Calculated properties

K2S2O5 in P21/m, -2.25% biaxial strain in the (001) plane by r²SCAN => average volume per atom 17.2 Å³/atom; vs experiment: unstrained K2S2O5 (P21/m): volume = 17.50 Å³/atom (diffraction)
In3BAsSb3 in Pm, monoclinic by r²SCAN => average distance from the B site to its 4 nearest neighbors 2.402 Å